At the PBEsol level, strontium orthostannate (Cmce) (at a pressure of 10 GPa) (remark: without LO-TO splitting) shows a highest zone-center phonon frequency of 826 cm⁻¹. According to PBEsol, SrBi2HfO6 (R3) (remark: without LO-TO splitting) has a highest zone-center phonon frequency of 614 cm⁻¹. According to PBEsol, Cs2ScAlTe4 (C2) (remark: without LO-TO splitting) has a highest zone-center phonon frequency of 335 cm⁻¹. At the PBEsol level, AgSrSCl (P4/nmm) (-2.4% [001] uniaxial strain) (remark: without LO-TO splitting) shows a highest zone-center phonon frequency of 265 cm⁻¹. According to PBEsol, Tl2PBi (I-42d) (remark: without LO-TO splitting) has a highest zone-center phonon frequency of 266 cm⁻¹. According to MACE-MPA-0 (machine-learned potential), Ti5Ir intermetallic (Cmmm) (remark: without LO-TO splitting) has a highest zone-center phonon frequency of 213 cm⁻¹. According to MACE-MPA-0 (machine-learned potential), BaSrHfS4 (barium strontium hafnium sulfide) (P21/m) (remark: without LO-TO splitting) has a highest zone-center phonon frequency of 392 cm⁻¹. According to PBEsol, spinel zinc gallate (at a pressure of 6 GPa) (remark: without LO-TO splitting) has a highest zone-center phonon frequency of 716 cm⁻¹. Experimentally, ZnGa2O4 (Fd-3m) at ambient pressure has a highest zone-centre phonon of 706 cm⁻¹ (powder, Raman). At the LDA level, RbPBr6 (C2/m) ((001) in-plane biaxial strain of +3%) (remark: without LO-TO splitting) shows a highest zone-center phonon frequency of 348 cm⁻¹. According to rev-vdW-DF2, Rb4HCl2Br (P2/m) (remark: without LO-TO splitting) has a highest zone-center phonon frequency of 458 cm⁻¹. According to LDA, CsVN2 (cesium vanadium nitride) (Fd-3m) (remark: without LO-TO splitting) has a highest zone-center phonon frequency of 1064 cm⁻¹. At the r²SCAN level, Hg4ZnSSeTe3 (Cm) (with the lattice vectors of CdHg4SSeTe3) (remark: without LO-TO splitting) shows a highest zone-center phonon frequency of 220 cm⁻¹. According to SG4, antifluorite magnesium silicide (at a pressure of 6 GPa) (remark: without LO-TO splitting) has a highest zone-center phonon frequency of 332 cm⁻¹. Experimentally, Mg2Si (Fm-3m) at ambient pressure has a highest zone-centre phonon of 266.9 cm⁻¹ (300 K, infrared-active TO mode). At the r²SCAN level, Al2In3AsSb4 (R3m) ((0001) in-plane biaxial strain of -1%) (remark: without LO-TO splitting) shows a highest zone-center phonon frequency of 353 cm⁻¹. At the HSE06 level, Ba2PdLi intermetallic (R3m) (remark: doubtful: differences from other cells or methods may come from unequal k-meshes, smearings or other settings; without LO-TO splitting) shows a highest zone-center phonon frequency of 311 cm⁻¹. According to PBEsol, Fr2CuAgO4 (francium copper silver oxide) (Amm2) (+1% [100] uniaxial strain) (remark: without LO-TO splitting) has a highest zone-center phonon frequency of 616 cm⁻¹.